Calculated properties

rhombohedral Al$_2$O$_3$ (space group R3m, No. 160), +2.4% strain applied along the [0001] axis; rigid-ion Morse (force field); cell volume per atom: 8.9 Å³ per atom [observed: unstrained Al2O3 (R-3c): volume = 8.50 Å³/atom (diffraction)]
tetragonal Pb$_2$HfTiO$_6$ (space group P4mm, No. 99), (001) biaxial strain, ε = -1.5%; MACE-MPA-0 (machine-learned potential); cell volume per atom: 14.0 Å³ per atom
orthorhombic LaAg$_2$ (space group Imma, No. 74); r2SCAN; heat of formation: -0.31 eV/atom
ordered PbS$_{0.5}$Se$_{0.5}$, 2D slab, -2% in-plane uniaxial strain perpendicular to the shortest lattice vector; LDA (remark: doubtful); ionization potential: 4.59 eV
Sn3HfTi2O9 (space group P4mm); r2SCAN; theoretical electronic band gap: 1.16 eV
BaSnTi2O6 (space group Amm2); mBJ; orientationally averaged effective hole mass (harmonic average): 2.082 m_e
LaCd2 (space group P6/mmm); PBEsol; theoretical electronic band gap: 0.00 eV
monoclinic Y$_2$Si$_2$O$_7$ (space group P2$_1$/m, No. 11); AM05 (remark: doubtful: it includes the strain energy of another functional's geometry); heat of formation: -3.20 eV/atom
orthorhombic BaSrZr$_2$O$_6$ (space group Imm2, No. 44), under uniaxial strain of +2.4% in the [001] direction, other dimensions fixed; r2SCAN; E$_{strained}$ − E$_{unstrained}$: 7.148 meV/atom; uniaxial normal stress (compression negative): 6.864 GPa
tetragonal NaBiTi$_2$O$_6$ (space group P4mm, No. 99), (001) biaxial strain, ε = +1.5%; LDA; cell volume per atom: 11.8 Å³ per atom
orthorhombic InAlPAs (space group Pmm2, No. 25), +0.5% strain applied along the [001] axis; PBEsol; a-axis lattice constant: 4.060 angstrom; unit-cell parameter b: 4.087 angstrom; c-axis length: 5.801 angstrom; volumetric mass density: 4.273 g/cc; mean nearest-neighbor separation: 2.452 angstrom; min. As–1NN distance: 2.461 angstrom
tetragonal ordered W$_{0.5}$Mo$_{0.5}$O$_3$ (space group P4cc, No. 103), -0.75% strain applied along the [001] axis; PBEsol; cell volume per atom: 13.4 Å³ per atom
4H-SiC (space group P6$_3$mc, No. 186), (0001) biaxial strain, ε = +4.5%; MACE-MPA-0 (machine-learned potential); E$_{strained}$ − E$_{unstrained}$: 71.07 meV/atom; direction-averaged in-plane stress σ$_{ip}$ (positive for tension): 21.67 GPa
hexagonal NaLiBa$_2$Sb$_2$ (space group P$\bar{6}$2m, No. 189); PET-OMat-S (machine-learned potential); Hill-averaged shear modulus G$_H$: 12.87 GPa; polycrystalline Young's modulus (Hill): 33.40 GPa; c$_{11}$: 36.72 GPa; c$_{12}$: 23.84 GPa; c$_{13}$: 18.22 GPa; c$_{33}$: 55.97 GPa
Ba2CuS3 (space group P-6); PET-OMat-S (machine-learned potential) (remark: doubtful: it relaxed to a cell whose proportions differ from the given one's by over 8%); cell volume per atom: 35.6 Å³ per atom
orthorhombic NbIr2BiS8 (space group No. 31), -1% biaxial strain in the (001) plane; PBE0; theoretical minimum direct band gap: 1.689 eV
Cs3KAg2Sb2 (space group Pm); PET-OMat-S (machine-learned potential); cell volume per atom: 42.0 Å³ per atom
trigonal YAl$_2$Ge$_2$ (space group P$\bar{3}$m1, No. 164); PBEsol; cell volume per atom: 20.4 Å³ per atom [observed: volume = 20.52 Å³/atom (diffraction)]
monoclinic Hf$_6$CN$_5$ (space group C2/m, No. 12), -1.6% strain applied along the [100] axis; PBE; electronic density of states near the Fermi level (within about 0.4 eV): 0.267 states/eV per atom; E$_{strained}$ − E$_{unstrained}$: 4.985 meV/atom; uniaxial normal stress (compression negative): -8.473 GPa
tetragonal SiO$_2$ (space group I4$_1$/amd, No. 141), (100) biaxial strain, ε = +3%; PBEsol (remark: without LO-TO splitting); highest phonon wavenumber at q = 0 (without LO–TO splitting): 954 cm⁻¹ [observed: unstrained SiO2 (P42/mnm): highest zone-centre phonon = 966.2 cm⁻¹ (Raman)]
orthorhombic RbPbI$_2$Br (space group Pmmm, No. 47), P = 1.5 GPa, initial space group P21/m; PBEsol; theoretical electronic band gap: 1.72 eV
BaCd2P2 (space group P-3m1); r2SCAN; lowest q = 0 optical phonon frequency ν$_{opt}$ (minus sign if imaginary): 68.99 cm⁻¹
cadmoselite (CdSe), +1% strain applied along the [0001] axis; PET-OMat-S (machine-learned potential); E$_{strained}$ − E$_{unstrained}$: 0.545 meV/atom; uniaxial normal stress (compression negative): 0.577 GPa
monoclinic CO$_2$ (space group C2, No. 5), (001) plane strained biaxially by -4.5%, remaining dimensions unchanged; PBEsol; direction-averaged in-plane stress σ$_{ip}$ (positive for tension): -17.50 GPa
1T-ZrSe2 (space group P-3m1); rev-vdW-DF2; volumetric mass density: 5.488 g/cc; mean nearest-neighbor separation: 2.696 angstrom; a-axis lattice constant: 3.765 angstrom; c-axis length: 6.140 angstrom; average distance from the Zr site to its 6 nearest neighbors: 2.696 angstrom [observed: density = 5.47 g/cm³, a = 3.77, c = 6.16 Å (1T)]
orthorhombic CeNiSn (space group Pnma, No. 62); PBE; electronic density of states near the Fermi level (within about 0.4 eV): 2.060 states/eV per atom
rhombohedral In$_3$BP$_4$ (space group R3m, No. 160); PBE (remark: doubtful); electronic density of states near the Fermi level (within about 0.2 eV): 0.028 states/eV per atom
hexagonal HfN (space group P6$_3$/mmc, No. 194), pressurized to 10 GPa; PBEsol; cell volume per atom: 11.0 Å³ per atom [observed: HfN (Fm-3m) at ambient pressure: volume = 11.53 Å³/atom (diffraction)]
hexagonal ThRh$_2$ (space group P6$_3$/mmc, No. 194), pressurized to 6 GPa; PBEsol; electronic density of states near the Fermi level (within about 0.2 eV): 0.251 states/eV per atom
monoclinic Ge$_4$N$_4$SO (space group Cm, No. 8); SevenNet-0+D3(BJ) (machine-learned potential); lowest q = 0 optical phonon frequency ν$_{opt}$ (minus sign if imaginary): 96.21 cm⁻¹
monoclinic C2GaV (space group Cm); r2SCAN; orientationally averaged effective hole mass (harmonic average): 2.987 m_e
trigonal Mo$_2$S$_2$SeTe (space group P3m1, No. 156), (0001) biaxial strain, ε = +0.5%; LDA; lowest q = 0 optical phonon frequency ν$_{opt}$ (minus sign if imaginary): 28.95 cm⁻¹